| compound | symmetry | system | theory | remark | result | lab value |
|---|---|---|---|---|---|---|
| CdCl2 | - | sheet, bilayer, 0° twist, Cl atop Cd | PBE+D3(BJ) | - | EA 4.23 eV | - |
| WSe2 | - | sheet, two layers, parallel, Se over Se | DFT (LDA) | - | ionization potential (IP) 5.35 eV | - |
| CuPt-ordered Ga2PAs | R3m | - | DFT-PBE | - | volume 22.5 Å³ per atom | - |
| PdNiGe2 | Pmc2_1 | - | DFT-PBEsol | - | mean density of states in a window of roughly ±0.4 eV centred on EF 0.324 states/eV per atom | - |
| Bi2SeTe2 | - | sheet, bilayer, 0° twist, Te atop Se | HSE06@PBE | doubtful | ionization potential (IP) 6.01 eV | - |
| NaLiTa2O6 | R3 | - | DFT (LDA) | - | formation energy from the elements -3.01 eV per atom | - |
| LaAgO2 | R-3m | - | B3LYP | - | computed bandgap energy 4.71 eV | - |
| Cr2S2Se | - | sheet, bilayer, one layer rotated by 180°, S directly above Cr | DFT-r2SCAN | - | mean density of states in a window of roughly ±0.2 eV centred on EF 0.474 states/eV per atom; spin polarisation near the Fermi level 92.97 %; max. atomic spin moment ms 2.877 μ_B | - |
| WSeTe | - | sheet, bilayer, one layer rotated by 180°, Te directly above Se | optB88-vdW | - | computed minimum direct energy gap 0.725 eV | - |
| InGaS2 | - | sheet, two layers, turned 180°, S over S | PBE+rVV10L | doubtful | EA 4.92 eV | - |
| KNaLi2Cl2I2 | R3m | superlattice period 1 + 1 | PBEsol0 | - | computed bandgap energy 5.00 eV | - |
| In2AlPSb2 | I-4m2 | - | DFT-PBEsol | - | computed bandgap energy 0.20 eV | - |
| InGaP2 | Pca2_1 | superlattice period 2 + 2 | GFN1-xTB (tight binding) | - | volume 24.0 Å³ per atom | - |
| Be2Br3Cl | Cm | - | rev-vdW-DF2 | - | volume 25.1 Å³ per atom | - |
| Hf5Ti5Nb2 | Pc | superlattice period 2 + 2 | PET-OMAD-S (machine-learned potential) | - | formation energy from the elements 0.07 eV per atom | - |
| rock-salt HgO | - | - | DFT-r2SCAN | doubtful: the average over energy may be far from the value at the Fermi level itself, and can even change the other way | mean density of states in a window of roughly ±0.4 eV centred on EF 0.161 states/eV per atom | - |
| CuAu-ordered Ga2SbAs | P-4m2 | superlattice period 1 + 1 | DFT (LDA) | doubtful: the k-mesh, or the interpolation on it, may be too coarse | VRH shear modulus G 33.79 GPa; VRH Young's modulus 86.34 GPa; νH 0.278; HV (empirical estimate) 5.103 GPa; longitudinal sound speed in the polycrystalline material 4.429 km s⁻¹; transverse sound velocity vt of the polycrystalline aggregate 2.458 km s⁻¹ | - |
| Si6GeCSn4 | Pmn2_1 | superlattice period 2 + 2 | PET-OMAD-S (machine-learned potential) | - | volume 22.4 Å³ per atom | - |
| MgZnS2 | P3m1 | - | DFT-PBE | doubtful: it includes the strain energy of another functional's geometry | formation energy from the elements -1.09 eV per atom | - |
| LaYNi2C4 | Pmm2 | superlattice period 1 + 1 | DFT-PBE | - | formation energy from the elements -0.35 eV per atom | - |
| InGaSSe | - | sheet | DFT (LDA) | doubtful | ionization potential (IP) 6.11 eV | - |
| Ge2S3Se | P3m1 | - | PBE+D3(BJ) | - | formation energy from the elements -0.28 eV per atom | - |
| KAlF4 | I-4m2 | - | DFT-PBEsol | - | volume 15.4 Å³ per atom | KAlF4 (P4/mbm): volume = 13.06 Å³/atom (diffraction) |
| CaLa | P4/nmm | 2 + 2 superlattice | DFT-PBEsol | - | out-of-plane (c-axis) ρλ product 25.20 10⁻¹⁶ Ω m² | - |